Calculated properties

According to evGW0 from r²SCAN, CsAl2SbTe2 (space group P-4m2) has an E_g^dir (evGW₀) of 2.43 eV.
According to evGW0 from r²SCAN, InAlS2 (space group P63mc) has an E_g^dir (evGW₀) of 3.18 eV.
According to evGW0 from r²SCAN, Li2SbAsO6 (space group R3) has an E_g^dir (evGW₀) of 6.73 eV.
At the evGW0 from r²SCAN level, NaLi3O2 (space group P4/nmm) shows an E_g^dir (evGW₀) of 7.79 eV.
According to evGW0 from r²SCAN, VAsO4 (space group P213) has an E_g^dir (evGW₀) of 5.57 eV.
At the evGW0 from r²SCAN level, Y2O2Se (space group P-3m1) shows an E_g^dir (evGW₀) of 4.13 eV.
At the evGW0 from r²SCAN level, cubic SrGeO3 shows an E_g^dir (evGW₀) of 3.57 eV. Measurements on it find a smallest direct gap of 3.5 eV (cubic perovskite).
At the evGW0 from r²SCAN level, MgCdZn2S4 (space group I-42m) shows an E_g^dir (evGW₀) of 3.88 eV.
According to evGW0 from r²SCAN, K2Sn2O3 (space group I213) has an E_g^dir (evGW₀) of 2.66 eV.
At the evGW0 from r²SCAN level, Sn(TeO3)2 (space group Pa-3) shows an E_g^dir (evGW₀) of 6.47 eV.
At the evGW0 from r²SCAN level, InPO4 (space group I41/amd) shows an E_g^dir (evGW₀) of 6.48 eV.
According to evGW0 from r²SCAN, KNb2Cl9 (space group P63/mmc) has an E_g^dir (evGW₀) of 2.46 eV.
At the evGW0 from r²SCAN level, gahnite (ZnAl2O4) shows an E_g^dir (evGW₀) of 7.61 eV.
At the evGW0 from r²SCAN level, Li3Ag2Sc3In2O10 (space group P-3m1) shows an E_g^dir (evGW₀) of 4.71 eV.
At the evGW0 from r²SCAN level, cubic perovskite AgMgF3 (space group Pm-3m) shows an E_g^dir (evGW₀) of 7.15 eV.
According to evGW0 from r²SCAN, Li2CaTiO4 (space group I-42m) has an E_g^dir (evGW₀) of 7.84 eV.